Sr2ZrPbO6 [#38], at p = 2 GPa / PBEsol / calculated energy band gap 0.99 eV
rocksalt RbI / PW91 / calculated energy band gap 3.80 eV [lab value: band gap 6.1 eV (rocksalt)]
HgS [#186] / HSE06 / calculated energy band gap 0.37 eV [lab value: HgS (α (trigonal)): band gap 2.0 eV]
GeSnO4 [#65] / GW (G0W0@LDA) / calculated energy band gap 2.85 eV
hexagonal La2O3 [P-3m1], +1.6% biaxial strain in the (0001) plane / GW (G0W0@PBE) / calculated energy band gap 4.97 eV [lab value: unstrained La2O3 (P-3m1): band gap 6.0 eV (approximate)]
CdZnP2S6 [#5], ε_biax = -1% in the (001) plane / HSE06@PBE / calculated energy band gap 3.14 eV
SrZrB4C4 [#83] / r2SCAN / calculated energy band gap 0.00 eV
In5S5Cl [#11], +2.25% biaxial strain in (001), no Poisson relaxation / HSE06@PBE / calculated energy band gap 1.89 eV
rocksalt NaH, ε_biax = -1.5% in the (001) plane / WC / calculated energy band gap 3.68 eV
1T-PtSe2 [P-3m1] / HSE06 / calculated energy band gap 0.00 eV [lab value: PtSe2 (1T, P-3m1): band gap 0.62 eV (film, bilayer, scanning tunneling spectroscopy)]
GeSi2 [Cm], +2% uniaxial strain along [010], other dimensions held / GFN1-xTB (tight binding) / calculated energy band gap 0.30 eV
Ti3Pt3Ge2Si [#156], ε_biax = -1% in the (0001) plane / PBEsol / calculated energy band gap 0.88 eV
NbTiSSe3 [P3m1], at 3 GPa / rev-vdW-DF2 / calculated energy band gap 0.00 eV
CdHgBr4 [#115] / PBE+D3(BJ) / calculated energy band gap 1.70 eV
Lu2Ge2O5 [#164], at p = 4.5 GPa / r2SCAN / calculated energy band gap 0.71 eV
IrCo3Si4 [#6] / PBE / calculated energy band gap 0.00 eV